First-principles data

Task: estimate the r2SCAN0 result for antigorite m = 17 (Mg48Si34O85(OH)62).
Answer: formation energy per atom -2.5 eV per atom
In the lab, it shows a formation enthalpy of -71425 kJ/mol (antigorite, 298.15 K).

Q: What does PBE0 give for Cs2ZnGe3Se8 in P212121?
A: The formation energy per atom is -0.8 eV per atom.

Task: estimate the PBEsol result for Na5Al3F14 in P4/mnc.
Answer: formation energy per atom -3.2 eV per atom
Experimentally, it has a formation enthalpy of -7581.4 kJ/mol (chiolite, single crystal, 298.15 K, solid-electrolyte emf).

Q: What does HSEsol give for 1T-TiS2 in P-3m1?
A: The formation energy per atom is -1.5 eV per atom.
In experiments on it, the formation enthalpy is -426.9 kJ/mol (powder, combustion calorimetry).

Task: estimate the AM05 result for AlI3 in P21/c (remark: it relaxed far from the starting structure).
Answer: formation energy per atom -0.6 eV per atom
Experiment gives it a formation enthalpy of -314.5 kJ/mol, or -0.8149 eV/atom (298 K).

Task: estimate the revTPSS result for Cs2HfF6 in P-3m1.
Answer: formation energy per atom -3.4 eV per atom

Q: What does r2SCAN+rVV10 give for CaZn2P2 in P-3m1?
A: The formation energy per atom is -0.8 eV per atom.

Q: What does rVV10 give for full-Heusler Co2FeGe?
A: The formation energy per atom is -0.1 eV per atom.
Experiment gives it a formation enthalpy of -46.39 kJ/mol (powder, 298 K, high-temperature direct synthesis calorimetry).

Q: What does revPBE give for TbVO4 in I41/amd?
A: The formation energy per atom is -2.9 eV per atom.

Q: What does HSEsol give for Sr-åkermanite (Sr2MgSi2O7) in P-421m?
A: The formation energy per atom is -3.2 eV per atom.
When Sr2MgSi2O7 (P-421m) is measured, the formation enthalpy is -921.74 kcal/mol (298 K).

Task: estimate the r2SCAN+D3 result for Pb4Ga4GeS12 in P-421c.
Answer: formation energy per atom -0.7 eV per atom

Q: What does PBEsol give for Pb2O3 in P21/c?
A: The formation energy per atom is -1.0 eV per atom.
As measured, it has a formation enthalpy of -491.7 kJ/mol (298 K).